Simulation summary

## monoclinic gadolinium(III) oxide (No. 12)
r2SCAN results
V/N: 14.5 Å³ per atom
observed: Gd2O3 (Ia-3): volume = 15.70 Å³/atom (diffraction)

## Sn2ZnAgTa2TiGe (No. 75)
r2SCAN results
V/N: 18.9 Å³ per atom

## Au2Se (No. 224)
r2SCAN+rVV10 results
V/N: 27.8 Å³ per atom

## Ge3SiO8 (Cmmm)
r2SCAN results
V/N: 8.9 Å³ per atom